Comparing methods with experiment: volume

Eu3Pd2 (R-3): calculated: r2SCAN meta-GGA 27.62 Å³/atom | measured: 28.34 Å³/atom (diffraction)
C4H4Li2O6 (P21/c): calculated: r2SCAN+rVV10 8.63 Å³/atom | measured: 8.86 Å³/atom (120 K, diffraction)
KCdB3O6 (C2/c): calculated: r2SCAN meta-GGA 12.97 Å³/atom | measured: 12.95 Å³/atom (298 K, diffraction)
TlAg3S2 (Pbcn): calculated: r2SCAN meta-GGA 21.69 Å³/atom | measured: 21.01 Å³/atom (diffraction)